HSE06 hybrid DFT run on GeNb2O6 (Cc, #9) finished: computed direct gap E_g^dir = 2.75 eV, computed band-gap energy (incl. SOC) = 2.68 eV
HSE06 hybrid DFT run on 12R-Ba4ZrRu3O12 finished: computed direct gap E_g^dir = 1.37 eV
r2SCAN meta-GGA run on Na2ZrSe2S (C2/m) finished: computed direct gap E_g^dir = 1.72 eV
GW (G0W0@r²SCAN) run on ZnAl2Te3Se (P1, #1) finished: computed direct gap E_g^dir = 3.01 eV, QP weight at the VBM = 0.78, quasiparticle weight at the conduction band minimum = 0.79, computed band-gap energy (incl. SOC) = 2.65 eV, computed smallest direct gap including spin–orbit coupling (SOC) = 2.81 eV
HSE06 hybrid DFT run on Gd4FeO4Se4 (C2/m, #12) finished: computed direct gap E_g^dir = 0.37 eV
HSE06 hybrid DFT run on beta-cristobalite SiO2 (Fd-3m, #227) finished: computed direct gap E_g^dir = 7.16 eV, computed band-gap energy (incl. SOC) = 7.16 eV [experimental value: SiO2 (P42/mnm): optical gap 8.75 eV (single crystal, 290 K, optical absorption threshold); SiO2 (amorphous, fused silica): band gap 9.0 eV (298 K)]
HSE06 hybrid DFT run on K2GaI3 (Immm, #71) finished: computed direct gap E_g^dir = 3.57 eV, computed band-gap energy (incl. SOC) = 3.42 eV, computed smallest direct gap including spin–orbit coupling (SOC) = 3.50 eV
HSE06 hybrid DFT run on NaRa2PuO6 (Fm-3m, #225) finished: computed direct gap E_g^dir = 3.44 eV
HSE06 hybrid DFT run on BaTa2V2O11 (R-3m, #166) finished: computed direct gap E_g^dir = 4.11 eV, computed band-gap energy (incl. SOC) = 4.01 eV, computed smallest direct gap including spin–orbit coupling (SOC) = 4.01 eV [experimental value: band gap 2.36 eV (powder, UV-vis diffuse reflectance)]
HSE06 hybrid DFT run on Ti4O7 (P1, #1) finished: computed direct gap E_g^dir = 1.25 eV
HSE06 hybrid DFT run on Lu2O3 (R-3c, #167) finished: computed direct gap E_g^dir = 5.90 eV, computed band-gap energy (incl. SOC) = 5.86 eV, computed smallest direct gap including spin–orbit coupling (SOC) = 5.86 eV [experimental value: Lu2O3 (Ia-3): band gap 5.5 eV (optical edge), band gap 5.5 eV]
HSE06 hybrid DFT run on Na2Mn3Br8 (R-3m, #166) finished: computed direct gap E_g^dir = 4.41 eV
HSE06 hybrid DFT run on C24H20Cl2N4 (P-1, #2) finished: computed direct gap E_g^dir = 3.38 eV, computed band-gap energy (incl. SOC) = 3.21 eV
HSE06 hybrid DFT run on KLiBaZnF6 (F-43m, #216) finished: computed direct gap E_g^dir = 8.29 eV, computed band-gap energy (incl. SOC) = 8.28 eV
HSE06 hybrid DFT run on Na2NpSbTe4 (P2/m) finished: computed direct gap E_g^dir = 1.61 eV
HSE06 hybrid DFT run on Cs2YbBr4 (I4/mmm) finished: computed direct gap E_g^dir = 2.86 eV, computed band-gap energy (incl. SOC) = 2.24 eV, computed smallest direct gap including spin–orbit coupling (SOC) = 2.24 eV
HSE06 hybrid DFT run on Eu3IrO7 (Cmcm, #63) finished: computed direct gap E_g^dir = 1.18 eV
HSE06 hybrid DFT run on CrNbO4 (Pbcn, #60) finished: computed direct gap E_g^dir = 3.64 eV [experimental value: CrNbO4 (alloy, P42/mnm): band gap 2.39 eV (UV-vis diffuse reflectance)]
HSE06 hybrid DFT run on Ag4BeF6 (Cc, #9) finished: computed direct gap E_g^dir = 2.34 eV, computed band-gap energy (incl. SOC) = 2.29 eV
r²SCAN+rVV10 run on Tl3TaSeS3 (R3m, #160) finished: computed direct gap E_g^dir = 2.47 eV, computed band-gap energy (incl. SOC) = 2.00 eV
GW (G0W0@r²SCAN) run on Li4TeO5 (P-1, #2) finished: computed direct gap E_g^dir = 6.30 eV, QP weight at the VBM = 0.79, quasiparticle weight at the conduction band minimum = 0.83, computed band-gap energy (incl. SOC) = 6.12 eV, computed smallest direct gap including spin–orbit coupling (SOC) = 6.30 eV
HSE06 hybrid DFT run on CsAg2MnCl6 (P-1) finished: computed direct gap E_g^dir = 0.09 eV
HSE06 hybrid DFT run on Ag3MoCl7 (Cm, #8) finished: computed direct gap E_g^dir = 1.19 eV
HSE06 hybrid DFT run on FrVP2S7 (C2) finished: computed direct gap E_g^dir = 2.44 eV, computed band-gap energy (incl. SOC) = 2.43 eV